At the vdW-DF-C09 level, cobalt(II) selenide (P63/mmc, hexagonal) (under an applied pressure of 4 GPa) shows a theoretical energy band gap of 0.00 eV. According to DFT-PBEsol, n = 3 Ruddlesden–Popper Sr4Ti3O10 (+1.6% [100] uniaxial strain, lateral dimensions fixed) has a theoretical energy band gap of 1.79 eV. Experimentally, Sr4Ti3O10 (I4/mmm) has a band gap of 3.39 eV (film, 49.3 nm, in the basal plane, ellipsometry and reflectivity). At the DFT (r2SCAN) level, MgScLuGe2 (Cmmm) shows a theoretical energy band gap of 0.00 eV. According to DFT-PBE, LiAlTi2O6 (Pmm2, orthorhombic) (lattice fixed to that of LiAlZr2O6) (remark: doubtful: the cells may differ in a second way, such as a distortion that only some of them made, so their differences needn't come from the stated change) has a theoretical energy band gap of 2.12 eV. At the HSE06@PBE level, Y3In4AlN8 (C222, orthorhombic) (ε_[100] = +3%, uniaxial) shows a theoretical energy band gap of 1.83 eV. According to PBE0@PBE, ordered In0.75Ga0.25P (P-43m, cubic) (ε_[110] = -3.6%, uniaxial) has a theoretical energy band gap of 2.17 eV. In the lab, In0.75Ga0.25P (P63mc) shows a band gap of 1.6 eV (nanostructure, 10 K, photoluminescence assigned to band-to-band emission). According to WC, Mn3Pt (P63/mmc, hexagonal) has a theoretical energy band gap of 0.00 eV. As measured, Mn3Pt (cubic L1_2, Pm-3m) has a band gap of 0 eV (metallic, no gap). According to DFT-PBE, magnesium metasilicate ilmenite has a theoretical energy band gap of 5.87 eV. Experiment gives MgSiO3 (enstatite, Pbca) a band gap of 8.8 eV (300 K, normal-incidence specular reflectance). At the HSE06@PBE level, ordered BaHf0.25Zr0.75O3 (Im-3m, cubic) shows a theoretical energy band gap of 5.16 eV. According to DFT (r2SCAN), SnWO5 (I4mm, tetragonal) has a theoretical energy band gap of 2.59 eV. According to hybrid DFT (HSE06), K2LiSb (Cmcm, orthorhombic) has a theoretical energy band gap of 1.36 eV. At the DFT (LDA) level, Ag2SiTeO6 (R3, rhombohedral) (+2.4% (0001) biaxial strain) (remark: doubtful: the gap is so narrow that the bands may be crossed or inverted) shows a theoretical energy band gap of 0.09 eV. According to PW91, TaW2Mo2C5 (P3m1, trigonal) (under an applied pressure of 3 GPa) has a theoretical energy band gap of 0.00 eV. According to GW (G0W0 from PBEsol), monoclinic indium monoselenide has a theoretical energy band gap of 0.95 eV. As measured, InSe (phase not stated) has a band gap of 1.2 eV. According to DFT-PBE, ordered Sn0.25Si0.75O2 (C2/m, monoclinic) has a theoretical energy band gap of 3.39 eV. At the rev-vdW-DF2 level, LuPdBi (F-43m) (on the lattice of LuNiBi) shows a theoretical energy band gap of 0.00 eV. According to HSE06@PBE, ordered Cd0.5Zn0.5WO4 (P2, monoclinic) (+1.5% (010) biaxial strain) has a theoretical energy band gap of 4.73 eV. According to HSEsol, ordered W0.5Mo0.5S1.5Se0.5 (P3m1, trigonal) (-3% (0001) biaxial strain) has a theoretical energy band gap of 1.32 eV. According to revPBE+D3(BJ), hcp cadmium metal (biaxially strained by -4.5% in the (10-10) plane, cell otherwise fixed) has a theoretical energy band gap of 0.00 eV. Experimentally, unstrained Cd (P63/mmc) has a band gap of 0 eV (a metal, no gap). At the DFT (r2SCAN) level, InCu7O4 (P2/m, monoclinic) shows a theoretical energy band gap of 0.16 eV. At the DFT-PBE level, ordered Sn0.25Si0.75 (R3m, rhombohedral) shows a theoretical energy band gap of 0.19 eV. According to PBE0@PBE, ordered InP0.5As0.5 (P3m1, trigonal) has a theoretical energy band gap of 1.37 eV. At the HSE06@PBE level, corundum-type Mg4Ta2O9 (-2.4% (11-20) biaxial strain) shows a theoretical energy band gap of 5.96 eV. At the GW (G0W0 from PBE) level, TiO2 (P3221) (+1.6% biaxial strain in the (0001) plane) shows a theoretical energy band gap of 5.57 eV. In experiments on unstrained TiO2 (anatase, I41/amd), the band gap is 3.2 eV (bulk). According to rVV10, Ge2C (I-4m2, tetragonal) has a theoretical energy band gap of 0.00 eV. At the LDA (VWN) level, ordered Hf0.5Zr0.5N (P4/mmm, tetragonal) shows a theoretical energy band gap of 0.00 eV. According to DFT (r2SCAN), Ba3HfSn2S9 (Cmmm) has a theoretical energy band gap of 0.00 eV. At the DFT-PBE level, baddeleyite-type NbNO (P21/c) (+3% biaxial strain in the (001) plane, other dimensions held) shows a theoretical energy band gap of 1.63 eV. Experimentally, NbNO (P21/c) has an optical gap of 2.1 eV (at an unstated temperature, on a film). At the DFT (r2SCAN) level, calcite-type vanadium borate (R-3c, rhombohedral) (FM state) shows a theoretical energy band gap of 0.38 eV. According to PBEsol+U, ordered Mg0.8Cd0.2O (I4/mmm, tetragonal) (lattice fixed to that of Mg4ZnO5) has a theoretical energy band gap of 1.66 eV. According to HSE03, Co3Cu3Cd2N2 (P-4m2, tetragonal) (biaxially strained by +2.4% in the (001) plane, cell otherwise fixed) has a theoretical energy band gap of 0.00 eV. At the PBE0 level, Sc3Ga5BAl3N12 (P31m, trigonal) (-1% (10-10) biaxial strain) shows a theoretical energy band gap of 4.23 eV.